gaseous [CuCl]2; ωB97M-V//PBE0-D3(BJ); multiplicity of the most stable spin state: 1
an N vacancy near the interface of Al2O3 on GaN(0001), 6.2 Å into the GaN from interface 2, the N face, (000-1), of GaN against Al2O3, total charge +2, reaction: H in the N vacancy → the vacancy + H on a nearby anion; HSE (remark: one path at one site in one model; the products have a lower arrangement; not checked against measurements); back-reaction barrier, Eb,rev: 0.99 eV; reaction energy (negative = exothermic): 1.30 eV
CH₄(a) → CH₃(a) + H(a) on the Ir(211) facet; r2SCAN+rVV10//rev-vdW-DF2 (remark: not checked against measurements); reaction energy with each species adsorbed separately: -0.94 eV
polar orthorhombic (Pca21) ZrO2, (001) film at +1% biaxial strain, lowest unconstrained path found for polarization reversal in 32 formula units; r²SCAN (remark: not checked against measurements); ferroelectric switching energy barrier: 38.1 meV per formula unit
gas-phase reaction CH3CH2CH3 → CH3CHCH3 + H; RPBE//PBE0-D3(BJ) (remark: not checked against measurements); 298 K enthalpy of reaction: 378.6 kJ mol⁻¹
the gas-phase dissociation V(O)H3 → V(O)H2 + H; B2GP-PLYP-D3(BJ)//ωB97X-D3(BJ) (remark: not checked against measurements); BDE(0 K): 2.33 eV
Si₂Cl₆ on amorphous SiO₂ with 4.1 Si-CH₃ groups/nm², molecular adsorption, coverage 0.69 nm⁻²; r2SCAN+rVV10 (remark: one small patch, and a learned potential made the glass); nearest nonbonded approach of adsorbate Cl to surface O: 3.24 Å; largest Δd(Si-Cl) on adsorption: -0.007 Å; largest Si-Si bond length change upon adsorption: 0.004 Å
reduced-density amorphous InGaZnO₄ (ρ = 5.24 g cm⁻³), O atom (bonded to 1 In and 2 Ga at 1.82 to 2.24 Å), pristine, quenched model 6; r²SCAN (remark: such values missed their lab check; a learned potential made the glass); electric quadrupole coupling constant C_Q of the O-17 nucleus: 5.06 MHz; η (EFG): 0.65
bare AlN(10-10), surface Al atom (bonded to 3 N; 0.2 Å below the surface's top heavy atom; one of 6 alike); r2SCAN ΔSCF on r2SCAN+rVV10 geometries (remark: its lab check passed, but had no case like this; its calibration, in a metal, may not carry over); Al 2p3/2 ionization potential (IP, relative to vacuum, aligned to one experimental line): 78.31 eV
RuAl in Pm-3m, interstitial Ru, Ru-Ru dumbbell on Ru's site, oriented about ⟨010⟩; RPBE + dilute-defect thermodynamics (remark: not checked against measurements; uses lower magnetic states in which it wasn't relaxed); apparent defect formation energy at 300 °C, stoichiometric composition: 5.00 eV; apparent defect formation energy at 300 °C, 0.2 at.% excess Al: 5.52 eV; apparent defect formation energy at 300 °C, 0.2 at.% excess Ru: 4.47 eV
rock-salt tantalum carbide; optB88-vdW//rev-vdW-DF2 (remark: not checked against measurements); ΔEf: -0.65 eV atom⁻¹; vs experiment: formation enthalpy -0.7467 eV/atom (compiled thermochemical value)
bare Si(001) slab with the (2×1) reconstruction, band of the Ge-H stretch of GeH bonded to three Si (one mode per cell) at the reacting site after the step SiH2Cl2(g) → SiHCl2* + H* (at neighbouring atoms of two dimers in one row (bare Ge and bare Ge)), cell covering 2.4 square nanometres; GGA-PBEsol (remark: the product may have lower forms); harmonic vibrational wavenumber ν̃: 2004 cm⁻¹
gaseous tris(dimethylamino)phosphine (P(NMe2)3), C atom (bonded to 3 H and N; one of 6 alike), isolated molecule; PBEsol ΔSCF on r2SCAN+rVV10 geometries; C 1s ionization potential (IP, relative to vacuum, aligned to one experimental line): 290.99 eV; C 1s core-level shift with respect to C bound to 4 H atoms in gaseous CH₄: 0.15 eV
pristine (0001) facet of Ru, ordered monolayer of the thiol C7H8S (R-SH → RS* + ½ H2, R = benzyl), 3.17 molecules/nm², 1 per cell; r2SCAN+rVV10 on rev-vdW-DF2 geometries (remark: this kind of calculation missed its lab check; such changes were mostly too negative); coating-induced work function change: -1.81 eV
OH⁻-mediated Si–N bond breaking in the Si(NHSiH₃)₃-NH₂ cluster model of silicon nitride in water, plus 3 explicit H2O, etchant conc. 1 M, proceeding associatively; B3LYP-D4/C-PCM (remark: this method missed its lab check; ωB97M-V's Si-N barriers are far below those from measured etch rates); ΔG at 25 °C from the lower to the upper of the two points defining the ωB97M-V barrier: 64.4 kJ mol⁻¹
gaseous SiMe2Br2, name: dibromodimethylsilane; CCSD(T)//ωB97X-D3(BJ) (remark: not checked against measurements); vertical IP: 10.43 eV; adiabatic ionization energy (AIE): 9.85 eV; adiabatic electron affinity (EA_a): 0.27 eV; VDE of the anion: 2.22 eV